Simulation summary

Q: What does DFT (PBE) give for the indium gallium phosphide In2GaP3 (space group #9)?
A: The calculated E_gap is 0.78 eV.

Task: estimate the PBE0@PBE result for RbSbF6 (space group #148) (ε_biax = +1.2% in the (10-10) plane).
Answer: calculated E_gap 8.26 eV

Task: estimate the HSE06@PBE result for the cadmium magnesium oxide CdMg2O3 (space group #8).
Answer: calculated E_gap 2.75 eV

Task: estimate the r2SCAN+rVV10 result for CuSe (space group P4/nmm) (+0.8% uniaxial strain along [110]).
Answer: calculated E_gap 0.00 eV

Q: What does PBEsol0 give for ZrGeO4 (space group #65)?
A: The calculated E_gap is 3.59 eV.

Task: estimate the DFT (PBEsol) result for Hf2SeSF4 (space group #123) (shear strain of +3.6% between the [001] and [110] directions).
Answer: calculated E_gap 1.02 eV

Task: estimate the HSE06 hybrid DFT result for Ga2NAs (space group #156) (ε_biax = -2.4% in the (0001) plane).
Answer: calculated E_gap 0.00 eV

Task: estimate the HSE06@PBE result for LiSbTe2 (space group P-3m1).
Answer: calculated E_gap 0.96 eV

Task: estimate the WC result for L10 PtZn (space group P4/mmm) (+1% biaxial strain in the (001) plane, other dimensions held).
Answer: calculated E_gap 0.00 eV

Q: What does HSE06 hybrid DFT give for SiGe (space group #11) (+2% biaxial strain parallel to (001), zero out-of-plane strain)?
A: The calculated E_gap is 1.03 eV.
As measured, Si0.5Ge0.5 (alloy, amorphous) has an optical gap of 1.45 eV (film, hydrogenated a-Si,Ge:H, about 50 at.% Ge, glow discharge, Tauc plot).

Q: What does optB86b-vdW give for InB2N2Sb (space group #8)?
A: The calculated E_gap is 0.00 eV.

Task: estimate the DFT (PBE) result for LaPb2TaO6 (space group C2/m).
Answer: calculated E_gap 1.93 eV

Task: estimate the mBJ result for the scandium zinc indium oxide ScZnInO4 (space group #160).
Answer: calculated E_gap 3.34 eV

Q: What does DFT (PBE) give for Pt4GeSi3 (space group Pm) (+2.4% uniaxial strain along [100])?
A: The calculated E_gap is 0.00 eV.

Q: What does LAK give for the magnesium carbide MgC2 (space group #139)?
A: The calculated E_gap is 2.28 eV.

Q: What does rev-vdW-DF2 give for Ru2Cl3Br3 (space group #38) (+3% [100] uniaxial strain)?
A: The calculated E_gap is 0.00 eV.

Q: What does r2SCANh give for Pd3Nb2S8 (space group Pbam) (-2.25% biaxial strain in the (001) plane, other dimensions held)?
A: The calculated E_gap is 1.29 eV.

Task: estimate the PBE+D3 result for the cadmium mercury zinc telluride CdHgZnTe3 (space group #156) (remark: doubtful: the gap is so narrow that the bands may be crossed or inverted).
Answer: calculated E_gap 0.09 eV

Q: What does PBE+D3(BJ) give for the zirconium molybdenum sulfide ZrMoS4 (space group #187)?
A: The calculated E_gap is 0.00 eV.

Task: estimate the GW (G₀W₀@PBE) result for W2S3Se (space group #156) (under 4.5 GPa pressure).
Answer: calculated E_gap 0.98 eV

Task: estimate the GW (G₀W₀@PBE) result for cubic PbCsI3.
Answer: calculated E_gap 2.06 eV

Q: What does LAK give for the hafnium zirconium niobium nitride HfZrNbN3 (space group #44) (+2% [100] uniaxial strain)?
A: The calculated E_gap is 0.00 eV.

Task: estimate the GW (G₀W₀@PBE) result for wurtzite AlP (under 4 GPa pressure).
Answer: calculated E_gap 2.73 eV
In experiments on AlP (zincblende, F-43m) at ambient pressure, the band gap is 2.42 eV (300 K, indirect).

Task: estimate the DFT (PBE) result for the potassium lithium osmium oxide K2LiOs2O6 (space group #148) (-0.8% [0001] uniaxial strain).
Answer: calculated E_gap 0.00 eV

Task: estimate the vdW-DF-C09 result for the tin germanide SnGe3 (space group #160) (ε_biax = -1% in the (0001) plane).
Answer: calculated E_gap 0.00 eV

Q: What does HSE03 give for Rb2Cs2PCl (space group R-3m) (remark: doubtful: the step to a band edge, which was taken from another method's bands, may not hold here)?
A: The calculated E_gap is 0.37 eV.

Q: What does DFT (PBEsol) give for the lanthanum yttrium aluminum oxide La3YAl4O12 (space group #229)?
A: The calculated E_gap is 3.26 eV.

Q: What does r2SCAN meta-GGA give for Al2PAs (space group #156) (ε_biax = -0.75% in the (0001) plane)?
A: The calculated E_gap is 1.62 eV.

Q: What does LAK give for the calcium bismuth niobium oxide Ca2BiNbO6 (space group #123)?
A: The calculated E_gap is 0.00 eV.

Q: What does HSE06@PBE give for the indium aluminum phosphide InAlP2 (space group #156)?
A: The calculated E_gap is 2.03 eV.
Experiment gives Al0.5In0.5P (alloy, F-43m) a smallest direct gap of 2.69 eV (film, 5 K).

Q: What does DFT (PBEsol) give for the tungsten tantalum oxide WTa3O8 (space group #47)?
A: The calculated E_gap is 0.00 eV.

Q: What does WC give for the Cs-Au compound CsAu (space group #221) (in the unit cell of RbAu)?
A: The calculated E_gap is 0.67 eV.
As measured, unstrained CsAu (CsCl type, Pm-3m) has an optical gap of 2.6 eV (298 K).